Simulation summary

We ran B3LYP on Cd3HgZnTe5 (space group P1) and found that its calculated E_gap is 1.57 eV.
We ran r2SCAN+rVV10 on the tin lead oxide SnPb₃O₄ (space group I4mm, No. 107) and found that its V/N is 19.2 Å³ per atom.
When Au2WS4 (space group P-42m) is calculated with MACE-MPA-0+D3(BJ) (machine-learned potential), the lowest zone-centre optic mode frequency (negative when imaginary) is 24.70 cm-1.
We ran HSE06 on In₄AsP₃ (space group P4̄3m, No. 215) and found that its calculated largest energy gap near the Fermi level is 1.106 eV and its calculated energy gap between occupied and unoccupied states is 1.106 eV.
Experiment gives Al0.5In0.5N (alloy, wurtzite, P63mc) an optical gap of 2.56 eV (film, sputtered on sapphire, degenerate n-type 10^20-10^21 cm-3, Burstein-Moss shifted). We ran HSE06@PBE on a (112̄0) slab of indium aluminum nitride InAlN₂ (space group P3m1, No. 156) (9.9-Å-thick slab) and found that its calculated E_gap is 2.08 eV.
When substitutional chlorine on the selenium site (Cl_Se) in CdZnSSe (space group P3m1, No. 156) (1 of 9 replaced) is calculated with PBEsol+D3(BJ) (remark: doubtful: it includes the strain energy of another functional's geometry), the energy of substitution is 0.25 eV.
When a freestanding sheet of hafnium zirconium titanium selenide HfZr₂TiSe₈ (space group P2/m, No. 10) (1-layer-thick film) is calculated with rev-vdW-DF2, the cleavage energy E_cl is 0.33 J/m2.
When a β-NiAl(110) slab (10.2-Å-thick slab) is calculated with PBE, the density of states within about 0.2 eV of the Fermi energy is 0.506 states/eV per atom.
When a thin (001)-oriented layer of AuSn₄ intermetallic (thickness ≈ 10 Å, Ga substituted for the outermost Sn) is calculated with rev-vdW-DF2, the density of states within about 0.2 eV of the Fermi energy is 0.489 states/eV per atom.
When the nickel platinum silicide Ni₄Pt₂Si₃ (space group Amm2, No. 38) is calculated with SevenNet-l3i5 (machine-learned potential), the Hill shear modulus is 38.35 GPa, the Young's modulus E in the Hill approximation is 107.0 GPa, the maximum zone-centre vibrational frequency of the computational cell is 424.9 cm-1, the Poisson's ratio (Voigt–Reuss–Hill average) is 0.396, the longitudinal sound velocity v_l (polycrystalline) is 4.681 km/s and the v_t (polycrystal) is 1.944 km/s.
We ran LDA on a freestanding sheet of Mo₂S₃Se (space group Cm, No. 8) (1-layer-thick film) (remark: doubtful) and found that its valence band maximum below the vacuum level is 5.83 eV.
We ran LDA on L12 AlCo₃ and found that its total magnetic moment per atom is 0.90 μB/atom.
We ran HSE06 on the (110) surface of tetragonal LaVO4 (space group I41/amd) (10.5 Å film) and found that its valence band maximum below the vacuum level is 8.15 eV.
When C substituting for N (next to 1 Sc and 5 Ti) in ScTi3N4 (space group Cmmm) (25% C) is calculated with WC, the density of states within about 0.4 eV of the Fermi energy is 0.310 states/eV per atom.
In the lab, the (0001) surface of Ti (P63/mmc) shows a work function of 4.45 eV (hcp, (0001) face). We ran PBEsol on an alpha-Ti(0001) slab (space group P6₃/mmc, No. 194) (18.3-Å-thick slab) and found that its work function Φ is 4.52 eV.
When the neutral tellurium vacancy (V_Te) in Ce₂S₂Te (space group P3̄m1, No. 164) (30 atoms per supercell) is calculated with PBE, the net magnetic moment of the simulation cell (spin only) is 14 μ_B and the largest atomic spin magnetic moment is 1.062 μ_B.
When substitutional vanadium on the titanium site in TiAl intermetallic (space group C2/m, No. 12) (1 of 18 replaced) is calculated with r²SCAN, the density of states within about 0.4 eV of the Fermi energy is 0.625 states/eV per atom.
When substitutional phosphorus on the carbon site (P_C) in niobium carbide Nb₂C (space group Pnma, No. 62) (1 of 8 replaced) is calculated with PET-MAD-S 1.6 (machine-learned potential), the energy of substitution is 0.51 eV.
When a sheet of AlGa3Te2SeS is calculated with PBEsol (remark: doubtful), the valence band maximum below the vacuum level is 4.89 eV.
We ran PBEsol on the vanadium tantalum niobium carbide V₃TaNb₂C₆ (space group P6̄, No. 174) and found that its V/N is 11.0 Å³ per atom.
In the lab, ZnBi2O6 (P42/mnm) shows a band gap of 1.7 eV (powder, optical band gap). When the zinc bismuth oxide ZnBi₂O₆ (space group Pmn2₁, No. 31) is calculated with HSE03, the calculated E_gap is 0.63 eV.
When RuCuAl₄ intermetallic (space group P4/mmm, No. 123) is calculated with PBEsol, the density of states within about 0.4 eV of the Fermi energy is 0.371 states/eV per atom.
We ran PBE on W₄S₃Se₅ (space group P3m1, No. 156) and found that its calculated largest energy gap near the Fermi level is 0.705 eV and its calculated energy gap between occupied and unoccupied states is 0.705 eV.
When LuAuGe (space group P63mc) is calculated with PET-OMat-S (machine-learned potential), the formation energy from the elements is -0.78 eV/atom.